Computed values

| Compound | Symmetry | System | Theory | Remark | Computed band gap [eV] | measured |
|---|---|---|---|---|---|---|
| SnTiZrS6 | P3m1 | - | r²SCAN+rVV10 | - | 0.70 | - |
| Li | Im-3m | -2.4% [001] uniaxial strain | DFT-HSE06 | - | 0.00 | unstrained Li (bcc, Im-3m): band gap 0 eV (a metal, no gap) |
| Sn2Ta2S7Se | P3m1 | - | optB88-vdW | - | 0.00 | - |
| Mg2GeSiSb4 | I-4 | - | DFT-r2SCAN | - | 0.77 | - |
| TlIrHfMg | F-43m | - | DFT-r2SCAN | - | 0.83 | - |
| CoKTe2 | R3m | at the lattice parameters of KCoSe2 | DFT-r2SCAN | - | 0.00 | - |
| AlInAsBi | Pmm2 | at the lattice parameters of AlInSbBi | LDA (VWN) | - | 0.00 | - |
| AlRu | Amm2 | - | DFT-HSE06 | - | 0.00 | AlRu (Pm-3m): band gap 0 eV (metallic, no gap) |
| wurtzite BeSe | - | biaxially strained by -1.5% in the (11-20) plane | DFT-r2SCAN | - | 3.56 | unstrained BeSe (adamantine, F-43m): band gap 4.3 eV (300 K) |
| MgSO4 | I-4 | -1% uniaxial strain along [001] | OFR2 | - | 5.73 | - |
| Pt6CaB2 | P6/mmm | - | DFT-PBEsol | - | 0.00 | - |
| Pd2CuSn4 | R-3m | -1.6% biaxial strain in the (10-10) plane | DFT-HSE06 | - | 0.00 | - |
| ZrSi2C3 | Imm2 | - | rSCAN | - | 0.61 | - |
| TaGaO4 | Cmmm | uniaxial strain ∥ [010]: +3%, transverse dimensions constant | DD-RSH-CAM | - | 4.66 | unstrained TaGaO4 (P2/c): band gap 4.61 eV (powder, diffuse reflectance) |
| GaCl | C2/m | - | HSE06+D3 | - | 1.33 | - |
| ZnHgSe2 | P3m1 | at the lattice parameters of HgZnS2 | DFT-HSE06 | - | 0.91 | - |
| SbPSe | Immm | - | DFT-r2SCAN | - | 0.00 | - |
| AlCuCoTa | F-43m | - | DFT-r2SCAN | doubtful: the gap is so narrow that the bands may be crossed or inverted | 0.11 | - |
| NiCo2Ru2 | P2/m | - | PBEsol+SOC | - | 0.00 | - |
| zinc-blende CdTe | F-43m | at 2 GPa | DD-r²SCANH | - | 1.84 | CdTe (F-43m) at ambient pressure: band gap 1.47 eV (300 K) |
| Nb2Ca2O7 | C2/m | - | sX-LDA | - | 5.51 | Nb2Ca2O7 (phase not stated): band gap 4.3 eV (powder) |
| Ge2SiC | P-4m2 | - | HSEsol | - | 0.00 | - |
| HgZn5Se6 | P3m1 | on the lattice of HgZn5S6 | DFT-r2SCAN | - | 1.20 | - |
| Ga4N3As | P3m1 | (10-10) biaxial strain, ε∥ = +3%, ε⊥ = 0 | HSE12 | - | 0.00 | - |
| YBa3 | Cmmm | - | HISS | - | 0.00 | - |
| CaLi2S2 | P-3m1 | - | rev-vdW-DF2 | - | 3.27 | - |
| chalcopyrite BeSiN2 | - | biaxially strained by +0.75% in the (100) plane | DFT-HSE06 | - | 4.89 | - |
| AlAgTa | Imma | - | DFT-HSE06 | - | 0.00 | - |
| InRhLi2 | F-43m | at the lattice parameters of Li2AgIn | r²SCAN+rVV10 | - | 0.00 | - |
| zincblende MgSe | - | - | DFT-HSE06 | - | 3.65 | band gap 4.05 eV (zinc blende, 300 K) |
| Zn3AuCdRh | I4/mmm | - | DFT-r2SCAN | - | 0.00 | - |
| SrLiN | P42/mmc | - | r²SCAN+rVV10 | - | 0.60 | - |